When rutile NbO2 (space group P42/mnm) is calculated with SCAN (remark: doubtful: it includes the strain energy of another functional's geometry), the ΔH$_{f}$ is -2.82 eV atom⁻¹. In the lab, it shows a formation enthalpy of -797 kJ/mol (rutile type). When HfMoO$_{4}$F$_{2}$ (space group Pmmm) (at 2 GPa) is calculated with PBE (remark: doubtful), the mean atomic volume is 15.6 Å³/atom. When SnSi4C2Ge3 (space group Cm) is calculated with r2SCAN, the unit cell dimension a is 12.22 Å, the lattice constant b is 3.660 Å, the lattice constant c is 9.003 Å, the mass per unit volume is 4.482 g/cm^3, the avg. NN distance r$_{NN}$ is 2.083 Å and the ∠(a, c) of the conventional cell is 119.5 deg. We ran r2SCAN+rVV10 on Cs$_{2}$PbGeI$_{6}$ (space group Fm$\bar{3}$m) ((001)-plane biaxial strain: +3%) and found that its m$_{h}$* (harmonic average over directions) is 0.110 m_e, its E$_{strained}$ − E$_{unstrained}$ is 11.96 meV per atom and its half-trace of the in-plane stress tensor (compression negative) is 1.317 GPa. We ran r2SCAN+rVV10 on GeBi3SbTe7 (space group P3m1) (+2.4% biaxial strain in the (0001) plane) and found that its strain perpendicular to the (0001) plane is -2.752 %. When ordered WS$_{0.75}$SeTe$_{0.25}$ (space group Cm) (uniaxial [010] strain of +1.6%) is calculated with PBE0@PBE, the calculated direct band gap is 2.298 eV. We ran PBE on Co$_{4}$Al$_{13}$Si$_{4}$ (space group F$\bar{4}$3m) and found that its ΔH$_{f}$ is -0.22 eV atom⁻¹. We ran PBE on α-TeVO4 (space group P21/c) (+3% uniaxial strain along [100]) and found that its largest local magnetic moment (spin contribution) is 0.992 μB, its E$_{strained}$ − E$_{unstrained}$ is 2.734 meV per atom and its uniaxial stress σ (positive in tension) is 2.453 GPa. When Ta$_{3}$CN$_{2}$ (space group Amm2) ((010)-plane biaxial strain: +1.5%) is calculated with PBE, the mean atomic volume is 11.9 Å³/atom. When B2 MnPd (space group Pm-3m) is calculated with PBE, the N(E) within ~0.4 eV of E$_{F}$ is 0.594 states/eV per atom, the largest local magnetic moment (spin contribution) is 3.896 μB, the direction-averaged Drude plasma frequency is 4.968 eV and the orientation-averaged ρλ product is 8.136 10⁻¹⁶ Ω m². Measurements on MnPd (CuAuI type, P4/mmm) find an ordered moment of 4.4 μB (for Mn, 298 K, neutron diffraction). When VMoSe$_{4}$ (space group P2$_{1}$/m) (fixed WMoSe$_{4}$ cell) is calculated with rev-vdW-DF2, the net magnetization is 0.12 μB per atom. We ran LDA (VWN) on a two-dimensional (2D) nanosheet of GeSSe (under an in-plane biaxial strain of +3%) and found that its calculated band gap is 0.17 eV. We ran TPSS on Na$_{2}$PbClF$_{6}$ (space group Fm$\bar{3}$m) (remark: doubtful: it includes the strain energy of another functional's geometry) and found that its ΔH$_{f}$ is -1.69 eV atom⁻¹. We ran SevenNet-0 (machine-learned potential) on WC-type TaC (space group P-6m2) and found that its mean atomic volume is 11.6 Å³/atom. As measured, TaC (Fm-3m) has a volume of 11.04 Å³/atom (diffraction). When LaSr$_{4}$ (space group R$\bar{3}$m) is calculated with PBEsol, the N(E) within ~0.2 eV of E$_{F}$ is 1.463 states/eV per atom. When TiHfCN (space group R3m) is calculated with PBEsol, the mean atomic volume is 10.7 Å³/atom.